Simulation summary

Compound	Symmetry	System	Functional	Remark	Volume [Å³/atom]	measured
AlPdCaSi2	I-4m2, #119	-	HSE	-	17.6	-
ThCr2Si2-type SrCo2Si2	I4/mmm	+0.5% biaxial strain in the (001) plane	MACE-MPA-0 (machine-learned potential)	-	16.8	-
SnSi2Ge3	Cm, #8	-2% biaxial strain in the (001) plane	HSE	-	23.0	-
HfCuSn	P63mc	-2% uniaxial strain along [1-100]	r²SCAN	-	18.2	-
BiPTe2I2	Pm	-	rVV10	-	35.8	-
Ti3Hf	P4/mmm, #123	-	PET-OMAD-S (machine-learned potential)	-	17.9	-
Co3PtSi4	R3	-	GGA-PBEsol	-	11.5	-
ε-bismuth(III) oxide	-	+1.5% biaxial strain in the (100) plane	MACE-MPA-0 (machine-learned potential)	doubtful: it relaxed to a cell whose proportions differ from the given one's by over 8%	20.8	unstrained Bi2O3 (Pccn): volume = 17.62 Å³/atom (293 K, diffraction)